Computed values

| formula | symmetry | system | measured | theory | result |
|---|---|---|---|---|---|
| AlN2Y | P3m1, #156 | - | - | PBE | isotropic shear modulus μ (Hill approximation) 42.65 GPa; polycrystalline Young's modulus (Hill) 115.4 GPa; C11 190.7 GPa; C12 85.84 GPa; C13 104.1 GPa |
| aluminum antimonide | F-43m, #216 | keeping the GaSb lattice | unstrained AlSb (F-43m): shear modulus 33 GPa (polycrystal, 298 K), Young's modulus 83 GPa (polycrystal, 298 K), C12 44.2 GPa (300 K), Poisson's ratio 0.268 (isotropic average of measured elastic constants); unstrained AlSb (ZnS type, F-43m): C11 89.4 GPa (single crystal, adiabatic); unstrained AlSb (sphalerite, F-43m): C44 41.55 GPa (300 K, ultrasonic wave propagation) | SevenNet-l3i5 (machine-learned potential) | isotropic shear modulus μ (Hill approximation) 14.74 GPa; polycrystalline Young's modulus (Hill) 40.69 GPa; C11 70.50 GPa; C12 49.77 GPa; C44 18.66 GPa; Poisson's ratio from the Hill-averaged bulk and shear moduli 0.380 |
| Al4PAs3 | P3m1 | - | - | SevenNet-0 (machine-learned potential) | isotropic shear modulus μ (Hill approximation) 34.84 GPa; polycrystalline Young's modulus (Hill) 90.27 GPa; C11 122.6 GPa; C12 54.12 GPa; C13 44.17 GPa; C33 132.3 GPa |
| Al5GaP6 | P31m, #157 | - | - | PET-MAD-S 1.6 (machine-learned potential) | isotropic shear modulus μ (Hill approximation) 48.34 GPa; polycrystalline Young's modulus (Hill) 121.1 GPa; C11 151.8 GPa; C12 54.08 GPa; C13 36.23 GPa; C33 176.4 GPa |
| Co2Fe3MnNi2 | Fmmm, #69 | - | - | PET-OMat-S (machine-learned potential) | isotropic shear modulus μ (Hill approximation) 59.57 GPa; polycrystalline Young's modulus (Hill) 159.7 GPa; Poisson's ratio from the Hill-averaged bulk and shear moduli 0.340; vL (polycrystal) 5.490 km/s; polycrystalline transverse sound velocity 2.700 km/s; Debye temperature (elastic) 398.4 K |
| Co3CuNi | R3m, #160 | - | - | SevenNet-0 (machine-learned potential) | isotropic shear modulus μ (Hill approximation) 54.20 GPa; polycrystalline Young's modulus (Hill) 150.2 GPa; C11 346.2 GPa; C12 200.1 GPa; C13 148.4 GPa; C33 296.1 GPa |
| GaIn2Sb3 | C2221, #20 | - | - | MACE-MPA-0 (machine-learned potential) | isotropic shear modulus μ (Hill approximation) 20.27 GPa; polycrystalline Young's modulus (Hill) 52.62 GPa; highest Γ-point phonon frequency of the simulation cell 194.5 1/cm; ΔE relative to the I-4m2 configuration -5.888 meV atom⁻¹ |
| Mg2SSe | R-3m | - | - | SevenNet-0 (machine-learned potential) | isotropic shear modulus μ (Hill approximation) 31.51 GPa; polycrystalline Young's modulus (Hill) 81.97 GPa; C11 114.4 GPa; C12 49.08 GPa; C13 43.15 GPa; C33 118.1 GPa |